DFT results

ZnBeSeTe [Pmm2] was studied in PBE+D3(BJ), where its longest Se–neighbour distance in the first coordination sphere equals 2.431 Å.

Cd2Fe3Mn3 [P-6m2] was studied in LDA, where its volume equals 12.5 Å^3/atom.

Within rev-vdW-DF2, V2SnPtSe8 [P3m1] is found to have a heat of formation of -0.47 eV atom⁻¹.

γ-Si3N4 [Fd-3m] was studied in WC, where its volume equals 8.4 Å^3/atom. Experimentally, Si3N4 (P63/m) has a volume of 10.40 Å³/atom (295 K, diffraction).

Within rSCAN, ordered AlTe0.25Se0.25S0.5 [Pm] (remark: doubtful: it includes the strain energy of another functional's geometry) is found to have a heat of formation of -0.77 eV atom⁻¹.

A 2D slab of SnZrSe4 was studied in HSE06, where its work function Φ equals 6.19 eV.

Within PET-OMat-S (machine-learned potential), TaCu3As2I2 [Imm2] is found to have a heat of formation of 0.11 eV atom⁻¹.

Within PBEsol, PdCd [P-6m2] is found to have a near-Fermi-level density of states (DOS, window half-width ≈ 0.2 eV) of 0.405 states/eV per atom and an average Fermi velocity of 7.913 10⁵ m/s.

ZnSnO3 [C2/m] (+1% uniaxial strain along [010]) was studied in rigid-ion Morse (force field), where its elastic strain energy equals 0.882 meV atom⁻¹ and its uniaxial stress σ (positive in tension) equals 2.320 GPa.

Within r²SCAN+D3(BJ), NaRb5Se3 [P-62m] (remark: doubtful) is found to have a hole effective mass (harmonic mean over directions) of 0.926 m₀.

Within PW91, ordered Hf0.5Ti0.5 [C2] (remark: doubtful: it includes the strain energy of another functional's geometry) is found to have a heat of formation of 0.03 eV atom⁻¹.

Within MACE-MPA-0 (machine-learned potential), AlCr2Ti2N3 [P63mc] (-4.5% equibiaxial strain in (0001)) is found to have a volume of 9.9 Å^3/atom.